Calculated properties

BaSrCuAs2 (space group Cmc21), +1.5% shear strain between [001] and [010] by PET-MAD-S 1.6 (machine-learned potential) (remark: doubtful: it relaxed to a cell whose proportions differ from the given one's by over 8%; without LO-TO splitting) => highest zone-center phonon frequency 215 cm-1
AlIn3AsSb3 (space group R3m) by HISS => calculated band gap 0.51 eV
InGa6P5As2 (space group R3m), -2.25% uniaxial strain along [11-20] by HSE06 => mean transverse strain 0.495 %
LiScAlBiO6 (space group R3) by r2SCAN => static dielectric constant 14.3
ZnMnSr2O2Se2 (space group Cm) by N12 => largest spin moment on one atom 3.865 μB
GaTlMg2Li2O6 (space group C2) by MACE-MPA-0 (machine-learned potential) => lowest optical phonon at the zone centre (negative if imaginary) 119.1 cm⁻¹
HgCaI2 (space group R-3m), +4.5% biaxial strain in the (11-20) plane, other dimensions held by r2SCAN => mean distance to the nearest neighbour 3.452 Å, shortest distance from Ca to its first shell of neighbours 3.153 Å, longest distance from Ca to its first shell of neighbours 3.194 Å
TlAsSe2 (space group R3m) by vdW-DF3-opt1 (remark: doubtful: the gap is so narrow that the bands may be inverted) => mean electron effective mass 0.11 m_e
GaLi2BS4 (space group I-4) by PET-OMat-S (machine-learned potential) => shear modulus (Hill average) 27.69 GPa, Young's modulus (Hill average) 70.78 GPa, elastic constant C11 86.72 GPa, elastic constant C12 27.65 GPa, elastic constant C13 45.15 GPa, elastic constant C33 68.72 GPa
titanium(II) selenide (TiSe) (space group P6_3/mmc), +1% uniaxial strain along [0001] by LDA => volume 16.6 Å³/atom; vs expt.: unstrained TiSe (P63/mmc): volume 17.06 Å³/atom (diffraction)
ordered InP0.75As0.25 (space group Pmm2) by PBEsol => lowest optical phonon at the zone centre (negative if imaginary) 52.15 cm⁻¹, mean lattice thermal conductivity at 300 K 35.00 W/(m K), mean lattice thermal conductivity at 300 K with a single isotope of each element 35.13 W/(m K)
ScInS2 (space group R3m) by WC => calculated band gap 0.00 eV
SnAl3Ba2 (space group Pmm2), on the lattice of Ba2Ga3Sn by HSE06 => calculated band gap 0.00 eV
Hg6SSeTe4 (space group P3m1) by AM05 => calculated band gap 0.00 eV
Cd4Zn3S5Te2 (space group R3m), at 4.5 GPa by WC => calculated band gap 0.00 eV
CdAu2Ti (space group Fm-3m) by PET-OMat-S (machine-learned potential) (remark: without LO-TO splitting) => highest zone-center phonon frequency 152 cm-1